When C2H8AgN2O4Re (P-1) is measured, the volume is 10.48 Å³/atom (100 K, diffraction).
Q: What does r²SCAN+rVV10 give for triclinic C₂H₈AgN₂O₄Re (space group P-1)?
A: The atomic volume is 10 Å³/atom.

Q: What does DFT (r2SCAN) give for orthorhombic cerium europium silver silicide CeEuAgSi₃ (space group Fmmm)?
A: The 4f orbital population per Eu atom (occupied states) is 6.8, the barycentre of the filled part of the Eu 4f band referenced to the Fermi energy is -0.34 eV, the 4d orbital population per Ag atom (occupied states) is 9.7, the barycentre of the filled part of the Ag 4d band referenced to the Fermi energy is -5.89 eV, the 3p orbital population per Si atom (occupied states) is 2.9 and the barycentre of the filled part of the Si 3p band referenced to the Fermi energy is -3.26 eV.

Q: What does DFT (r2SCAN) give for hexagonal Rb₂PaSi₃O₉ (space group P6₃/m)?
A: The net magnetization is 0.0 μB/atom.

Task: estimate the DFT (r2SCAN) result for orthorhombic SrPtZn₂Sn intermetallic (space group Imm2).
Answer: density of states at the Fermi energy including spin-orbit interaction 0.49 per eV per atom

Q: What does hybrid DFT (HSE06) give for Y2Ni4AsP3 (space group P-4m2)?
A: The calculated band-gap energy is 0.0 eV.

Task: estimate the r²SCAN+rVV10 shifted to the HSE06 gap result for orthorhombic cesium lithium promethium sulfide CsLiPm₂S₄ (space group Cmcm).
Answer: a-axis refractive index at 589 nm 2.41, RI at 589 nm (along b) 2.35 and refractive index along the c axis at 589 nm 2.38

Q: What does r²SCAN+U give for Ac4Cu3MnO12 (space group Im-3m)?
A: The nearest-neighbour bond length d(Mn–O) is 1.91 Å, the nearest-neighbour bond length d(Cu–O) is 1.96 Å and the nearest-neighbour bond length d(Ac–O) is 2.77 Å.

Task: estimate the DFT (r2SCAN) result for orthorhombic Mg₂RhIn₅ intermetallic (space group Cmcm).
Answer: plasma frequency 5.04 eV, root mean square (RMS) electron velocity on the Fermi surface 7.76 ×10⁵ m/s, interconnect figure of merit ρλ 16.4 ×10⁻¹⁶ Ω m², minimum plasma frequency 4.04 eV, ħω_p (max) 6.43 eV and product of bulk resistivity and mean free path (ρ_0λ) along the optimal axis 11.0 ×10⁻¹⁶ Ω m²

Task: estimate the r²SCAN shifted to the HSE06 gap result for α-MnS (space group Fm-3m).
Answer: photon energy hν at the 10 per micron onset of direct absorption 3.68 eV, absorption coefficient at 589 nm from direct transitions 0.00 per μm and theoretical maximum power conversion efficiency of a 0.5 μm thick solar cell from direct absorption 0.9 %

Q: What does r²SCAN+U+rVV10 shifted to the HSE06 gap give for monoclinic iron indium chloride Fe₂InCl₈ (space group Cm)?
A: The static refractive index n(0) is 1.92, the electronic dielectric constant is 3.70, the 589 nm refractive index is 1.93, the static electronic birefringence is 0.212, the refractive-index anisotropy at 589 nm is 0.117 and the photon energy hν at the 1 per micron onset of direct absorption is 1.36 eV.

Q: What does DFT (r2SCAN) give for tetragonal Hf₂NbAl intermetallic (space group P4/mmm)?
A: The imaginary part of the dielectric constant due to interband transitions at 0.5 eV is 59, the imaginary part of the dielectric constant due to interband transitions at 0.75 eV is 43, the imaginary part of the dielectric constant due to interband transitions at 1 eV is 39, the imaginary part of the dielectric constant due to interband transitions at 1.25 eV is 34, the imaginary part of the dielectric constant due to interband transitions at 1.5 eV is 29 and the imaginary part of the dielectric constant due to interband transitions at 2 eV is 22.

Q: What does DFT (r2SCAN) give for hexagonal Zr₄GeN₂S (space group P-6m2)?
A: The bulk modulus B is 173 GPa.